DFT results

[r²SCAN+D3(BJ)-ATM] Hf2H4SeS3 (Cm) (remark: doubtful: the cell and its end members may not have kept one structure): formation energy referenced to the C2/m phases of HfH2Se2 and HfH2S2 = 0.456 meV per atom
[PET-OMAD-S (machine-learned potential)] Mg2Pt4Pd2B (No. 139): volume = 14 Å³ per atom
[MACE-MPA-0 (machine-learned potential)] MoPt (No. 38) (remark: without LO-TO splitting): highest optical phonon frequency at Γ = 149 cm⁻¹
[DFT (LDA)] Rb2AuBr3Cl (No. 38): mean density of states in a window of roughly ±0.2 eV centred on EF = 0.455 states/eV per atom
[SevenNet-0 (machine-learned potential)] Ir3Ga2Al (No. 123), (001) in-plane biaxial strain of -0.75%: strain energy per atom = 0.479 meV per atom, average in-plane stress (tensile positive) = -0.699 GPa
[SevenNet-0 (machine-learned potential)] Ba2TaO4 (No. 139): minimum optical phonon frequency ω_min at the Γ point (imaginary modes negative) = 76.24 cm⁻¹
[DFT (r2SCAN)] Cu3Ir4Ge2 (No. 164): a-axis length = 4.164 angstrom, c-axis lattice parameter = 7.946 angstrom, ρ = 15.38 g/cm^3, average nearest-neighbor distance ⟨dNN⟩ = 2.503 angstrom
[hybrid DFT (HSE06)] SrZnCdGeSi (No. 5): calculated band gap Eg = 0.0 eV
[hybrid DFT (HSE06)] NbRh2Cu (No. 123): Debye temperature ΘD from the average sound velocity = 440.3 K
[DFT (PBEsol)] Cu3PtNi2 (No. 156): mean density of states in a window of roughly ±0.2 eV centred on EF = 0.934 states/eV per atom, degree of spin polarisation around EF = -54.87 %, Voigt–Reuss–Hill shear modulus = 82.59 GPa, VRH Young's modulus = 218.5 GPa, elastic stiffness constant C11 = 361.7 GPa, elastic stiffness constant C12 = 146.1 GPa
[SevenNet-l3i5 (machine-learned potential)] Ba2CaGaO (No. 123): max. Γ phonon freq. (computed cell) = 233.7 cm⁻¹
[DFT (r2SCAN)] TaTi3C2N2 (No. 156): volume = 11 Å³ per atom
[DD-r²SCANH] CsCl-type cesium bromide: calculated band gap Eg = 7.2 eV; vs observed: band gap 7.3 eV
[OFR2] Ag3B (No. 182): volume = 15 Å³ per atom
[PET-OMAD-S (machine-learned potential)] ordered GaAs0.25Sb0.75 (No. 121): volume = 27 Å³ per atom
[DFT (r2SCAN)] Mg2ZnN2 (No. 139), (100) in-plane biaxial strain of -3.6%: strain energy per atom = 38.05 meV per atom, average in-plane stress (tensile positive) = -15.05 GPa
[hybrid DFT (HSE06)] Sc2MoAl2Ga (C2/m), +3.6% shear strain between [010] and [100] (remark: without LO-TO splitting): highest optical phonon frequency at Γ = 430 cm⁻¹
[DFT (r2SCAN)] TaPd2 (No. 71), -2.25% [001] uniaxial strain: a-axis length = 2.869 angstrom, unit cell dimension b = 3.902 angstrom, c-axis lattice parameter = 8.253 angstrom, ρ = 14.16 g/cm^3, average nearest-neighbor distance ⟨dNN⟩ = 2.748 angstrom, smallest first-neighbour distance of tantalum = 2.754 angstrom; vs observed: TaPd2 (Immm): a = 2.896, b = 3.79, c = 8.397 Å (diffraction, on the paper's own axes)
[revPBE0+SOC] Sn2Ge3SeTe4 (No. 160), (11-20) in-plane biaxial strain of -0.8%: calculated band gap Eg = 0.8 eV
[r²SCANh] ordered In0.4Ga0.6Sb (No. 119): volume = 31 Å³ per atom
[SevenNet-l3i5 (machine-learned potential)] ScAgSSe (No. 160): minimum optical phonon frequency ω_min at the Γ point (imaginary modes negative) = 54.28 cm⁻¹
[HSE12s] Hf5Cr (No. 65): mean density of states in a window of roughly ±0.2 eV centred on EF = 0.782 states/eV per atom
[rVV10] Ti4S2Se5Te (No. 156): calculated band gap Eg = 0.0 eV
[PET-OMat-S (machine-learned potential)] LaNiGe2 (R-3m): volume = 20 Å³ per atom
[TM] LiYRhAs (No. 216): calculated minimum direct energy gap = 0.723 eV
[DFT (PBEsol)] KCoTe2 (No. 160): volume = 26 Å³ per atom
[LAK] Sc3AuIn2 (P4/mmm): mean density of states in a window of roughly ±0.2 eV centred on EF = 0.725 states/eV per atom
[hybrid DFT (HSE06)] TiPdGeSi (No. 31): minimum optical phonon frequency ω_min at the Γ point (imaginary modes negative) = 103.4 cm⁻¹
[hybrid DFT (HSE06)] CrRh2 (No. 71) (remark: not the ground state; doubtful): minimum optical phonon frequency ω_min at the Γ point (imaginary modes negative) = 136.0 cm⁻¹
[DFT (PBEsol)] Ga8Sb7P (F-43m): max. Γ phonon freq. (computed cell) = 290.9 cm⁻¹, formation energy referenced to the F-43m phases of GaP and GaSb = 30.02 meV per atom
[DFT (r2SCAN)] MgHg3O4 (I4/mmm): mean density of states in a window of roughly ±0.2 eV centred on EF = 0.079 states/eV per atom
[HSE12s] strontium carbonate (No. 160), +2% [1-100] uniaxial strain: minimum optical phonon frequency ω_min at the Γ point (imaginary modes negative) = 88.94 cm⁻¹